DFT results

1. americium(III) oxychloride (AmOCl) in P4/nmm, +0.75% [110] uniaxial strain: PBEsol volume 17.4 Å³ per atom; vs observed: unstrained AmOCl (P4/nmm): volume = 18.08 Å³/atom (diffraction)
2. Fe5BPb2 in I4/mcm: PET-OMat-S (machine-learned potential) volume 14.9 Å³ per atom
3. Co7Ni2Cu in P3m1, -1.2% [0001] uniaxial strain: PBEsol volume 10.4 Å³ per atom
4. PbZrN2 in R-3m: vdW-DF3-opt2 volume 14.7 Å³ per atom
5. HgSnBi2 in P4/mmm: r2SCAN volume 30.9 Å³ per atom
6. SrSnSb2O8 in C2/m: HSE06 volume 15.8 Å³ per atom
7. Pd3Al in I4/mmm: PET-OMAD-S (machine-learned potential) volume 14.3 Å³ per atom
8. Pd3In2Sn3 in R-3m: LDA volume 19.4 Å³ per atom
9. Hf5MoNi4 in P4/mmm: r2SCAN volume 16.3 Å³ per atom
10. titanium(II) chloride (TiCl2) in Fmm2, +1% (010) biaxial strain: LDA volume 18.3 Å³ per atom
11. LaCoSnN in P4/nmm: N12 (remark: doubtful) volume 17.5 Å³ per atom
12. KInO2 in R-3m: PBEsol volume 14.4 Å³ per atom
13. VFe2Pd6 in Fmmm, -2% uniaxial strain along [001]: r2SCAN (remark: doubtful) volume 14.2 Å³ per atom
14. PtCuAl in Imma: EAM (force field) (remark: doubtful: it relaxed to a cell whose proportions differ from the given one's by over 8%) volume 13.6 Å³ per atom
15. Ag2CuAlS4 in I-4: PET-MAD-S 1.6 (machine-learned potential) volume 20.6 Å³ per atom
16. PbZnSe2 in Pmmn: rev-vdW-DF2 volume 27.2 Å³ per atom
17. C16H16N2Se4 in P-1: r²SCAN+D3(BJ) volume 11.1 Å³ per atom
18. ordered Zr0.5Hf0.5O2 in R-3m: r2SCAN volume 10.8 Å³ per atom
19. ZnBe2S3 in Cc: r2SCAN volume 16.0 Å³ per atom
20. sellaite (magnesium difluoride), +2% (110) biaxial strain: TM volume 11.1 Å³ per atom; vs observed: unstrained MgF2 (P42/mnm): volume = 10.88 Å³/atom (diffraction)
21. K2ScInO4 in P-6m2, +2% (0001) biaxial strain: PET-OMat-S (machine-learned potential) volume 15.0 Å³ per atom
22. CuGeSiP3 in Cm: PBEsol volume 18.4 Å³ per atom
23. scandium oxide bromide (ScOBr) in C2/m: PET-MAD-S 1.6+D3(BJ) (machine-learned potential) volume 19.5 Å³ per atom; vs observed: ScOBr (Pmmn): volume = 20.36 Å³/atom (293 K, diffraction)
24. Ni3Se4 in Fd-3m, +1% biaxial strain in the (001) plane: HSE06 volume 17.3 Å³ per atom; vs observed: unstrained Ni3Se4 (C2/m): volume = 16.79 Å³/atom (diffraction)
25. U2Ru3Al in P6_3/mmc: SevenNet-0 (machine-learned potential) (remark: doubtful: it relaxed to a cell whose proportions differ from the given one's by over 8%) volume 17.7 Å³ per atom
26. TiVN2 in C2/m: WC volume 9.0 Å³ per atom
27. RuCoCuAl in P4mm: r2SCAN volume 12.3 Å³ per atom
28. Zr3Pt2NiGe3 in P3m1: HSE06 volume 18.5 Å³ per atom
29. CdH2 in Pbcn: LDA volume 10.8 Å³ per atom
30. orthorhombic potassium metaniobate, under 10 GPa pressure: r2SCAN volume 12.2 Å³ per atom; vs observed: KNbO3 (Amm2) at ambient pressure: volume = 12.94 Å³/atom (diffraction)
31. SiO2 in I41/amd, -1% uniaxial strain along [100]: MACE-MPA-0 (machine-learned potential) volume 20.4 Å³ per atom; vs observed: unstrained SiO2 (P3221): volume = 12.56 Å³/atom (diffraction)
32. ordered In0.5Al0.5As in P3m1: MACE-MPA-0 (machine-learned potential) volume 26.4 Å³ per atom